At the GGA-PBEsol level, a TiO<sub>2</sub>/ZrO<sub>2</sub> superlattice (rutile phase, (101) stacking) (3 cation planes alternating with 1, zero external stress, symmetry P21/c, a, b, c directions of undistorted rutile) (remark: not checked against measurements; the rutile cell can't hold a distortion that may lower it) shows a lattice parameter a of 4.651 Å, a b lattice parameter of 4.663 Å, a unit-cell dimension c of 3.021 Å, a volume per f.u. of 32.76 Å³ and a largest absolute difference between a cell angle and 90° of 0.2 degrees.
At the r²SCAN level, IrSi (Pnma) (lattice constants ordered as b < a < c) shows a lattice parameter a of 5.540 Å, a b-axis lattice constant of 3.259 Å and a cell length c of 6.265 Å. When it is measured, a = 5.546 Å (powder, on the paper's own axes).
At the DFT-LDA level, polar orthorhombic (Pca21) HfO<sub>2</sub> with Eu on 18.8% of the cation sites and compensating vacancies on 4.69% of the O sites (unstressed, disorder represented by a single Hf<sub>26</sub>Eu<sub>6</sub>O<sub>61</sub> quasirandom cell) (remark: not checked against measurements; the polar phase is strongly distorted; a more distorted form of the stress-free polar phase is lower) shows a lattice parameter a of 5.176 Å, a unit-cell parameter b of 5.083 Å and a cell length c of 5.105 Å.
At the r²SCAN level, rs-Al<sub>0.67</sub>Sc<sub>0.33</sub>N doped with 8.33 cation% Ti and 8.33 anion% C (unstressed, disorder represented by a single Al<sub>28</sub>Sc<sub>16</sub>Ti<sub>4</sub>C<sub>4</sub>N<sub>44</sub> quasirandom cell) (remark: not checked against measurements) shows a lattice parameter a of 4.249 Å.
According to r²SCAN, polar orthorhombic (Pca21) HfO2 with Mg on 3.12% of the cation sites, compensating vacancies on 1.56% of the O sites and uncompensated vacancies on 3.12% of the O sites (stress-free, one quasi-random Hf31MgO61 cell) (remark: not checked against measurements) has a lattice parameter a of 5.237 Å, a unit-cell parameter b of 5.023 Å and a cell length c of 5.055 Å.
At the DFT-LDA level, zinc-blende-type GaN alloyed with Zn and Sn at cation fractions of 16.7% and 16.7%, respectively (unstressed, disorder represented by a single Ga<sub>32</sub>Zn<sub>8</sub>Sn<sub>8</sub>N<sub>48</sub> quasirandom cell) (remark: not checked against measurements) shows a lattice parameter a of 4.541 Å.
According to r2SCAN+rVV10, AlN with dual cation substitution by Ga (16.7%) and Gd (16.7%) in the layered-hexagonal (h-BN-type) phase, layers held planar (unstressed, disorder represented by a single Al<sub>32</sub>Ga<sub>8</sub>Gd<sub>8</sub>N<sub>48</sub> quasirandom cell) (remark: not checked against measurements) has a lattice parameter a of 3.426 Å and a cell length c of 4.436 Å.
At the GGA-PBEsol level, layered hexagonal (held flat) Al0.67Sc0.33N with C on 2.08% of the anion sites and O on 2.08% of the anion sites (unstressed, disorder represented by a single Al<sub>32</sub>Sc<sub>16</sub>CN<sub>46</sub>O quasirandom cell) (remark: not checked against measurements) shows a lattice parameter a of 3.431 Å and a cell length c of 4.291 Å.
According to r2SCAN+rVV10, rock salt Zn0.67Mg0.33O with uncompensated vacancies on 4.17% of the O sites (unstressed, disorder represented by a single Zn<sub>32</sub>Mg<sub>16</sub>O<sub>46</sub> quasirandom cell) (remark: not checked against measurements) has a lattice parameter a of 4.228 Å.
According to r²SCAN, SiC (P6<sub>3</sub>mc) (wurtzite) has a lattice parameter a of 3.074 Å and a cell length c of 5.047 Å.
At the r2SCAN+rVV10 level, polar orthorhombic (Pca21) Hf<sub>0.25</sub>Zr<sub>0.75</sub>O<sub>2</sub> with La on 6.25% of the cation sites and compensating vacancies on 1.56% of the O sites (unstressed, disorder represented by a single Zr<sub>23</sub>Hf<sub>7</sub>La<sub>2</sub>O<sub>63</sub> quasirandom cell) (remark: not checked against measurements) shows a lattice parameter a of 5.291 Å, a unit-cell parameter b of 5.077 Å and a cell length c of 5.118 Å.
According to r2SCAN+rVV10, AlN with dual cation substitution by Sr (4.17%) and Si (4.17%) in the layered-hexagonal (h-BN-type) phase, layers held planar (unstressed, disorder represented by a single Al<sub>44</sub>Sr<sub>2</sub>Si<sub>2</sub>N<sub>48</sub> quasirandom cell) (remark: not checked against measurements) has a lattice parameter a of 3.320 Å and a cell length c of 4.205 Å.
At the r2SCAN+rVV10 level, the 8-formula-unit BaTiO<sub>3</sub> perovskite supercell with 1 Zn substituted for Ba (P4mm, cell relaxed at zero pressure, pseudocubic frame with a ≤ b ≤ c) (remark: not checked against measurements) shows a lattice parameter a of 3.943 Å, a b lattice parameter of 3.943 Å, a unit-cell dimension c of 4.137 Å, a volume per f.u. of 64.33 Å³ and a mean angle subtended at a shared anion by adjacent octahedral cations of 170.9 degrees.
At the r2SCAN+rVV10 level, polar orthorhombic (Pca21) Hf0.75Zr0.25O2 with Ge on 6.25% of the cation sites (stress-free, one quasi-random Hf23Zr7Ge2O64 cell) (remark: not checked against measurements) shows a lattice parameter a of 5.270 Å, a unit-cell parameter b of 5.007 Å and a cell length c of 5.041 Å.
According to DFT-LDA, perovskite PbTiO3 ((110) film at +2% biaxial strain, space group P1, pseudocubic axes a ≤ b) (remark: not checked against measurements; one mode may be slightly unstable) has a lattice parameter a of 3.874 Å, a b lattice parameter of 3.980 Å, a unit-cell dimension c of 4.001 Å, a volume per f.u. of 61.65 Å³, a mean angle subtended at a shared anion by adjacent octahedral cations of 166.8 degrees and a largest absolute difference between a cell angle and 90° of 2.2 degrees.
At the GGA-PBEsol level, indium-doped GaN, hexagonal BN-like polymorph with planarity enforced, 16.7% cation-site doping (in-plane cell vectors of the wurtzite phase's (0001) plane scaled by +1% biaxial strain, one special quasi-random Ga<sub>40</sub>In<sub>8</sub>N<sub>48</sub> cell) (remark: not checked against measurements) shows a lattice parameter a of 3.273 Å and a cell length c of 5.083 Å.
At the r²SCAN level, polar orthorhombic (Pca21) Hf<sub>0.5</sub>Zr<sub>0.5</sub>O<sub>2</sub> with Gd on 12.5% of the cation sites and F on 6.25% of the anion sites (unstressed, disorder represented by a single Hf<sub>14</sub>Zr<sub>14</sub>Gd<sub>4</sub>O<sub>60</sub>F<sub>4</sub> quasirandom cell) (remark: not checked against measurements) shows a lattice parameter a of 5.306 Å, a unit-cell parameter b of 5.103 Å and a cell length c of 5.144 Å.
According to DFT-LDA, wurtzite ZnO with Na on 8.33% of the cation sites and compensating vacancies on 4.17% of the O sites (stress-free, one quasi-random Zn44Na4O46 cell) (remark: not checked against measurements) has a lattice parameter a of 3.219 Å and a cell length c of 5.193 Å.
At the r2SCAN+rVV10 level, GaN with dual cation substitution by Li (4.17%) and Nb (4.17%) in the layered-hexagonal (h-BN-type) phase, layers held planar (unstressed, disorder represented by a single Ga<sub>44</sub>Li<sub>2</sub>Nb<sub>2</sub>N<sub>48</sub> quasirandom cell) (remark: not checked against measurements) shows a lattice parameter a of 3.311 Å and a cell length c of 4.706 Å.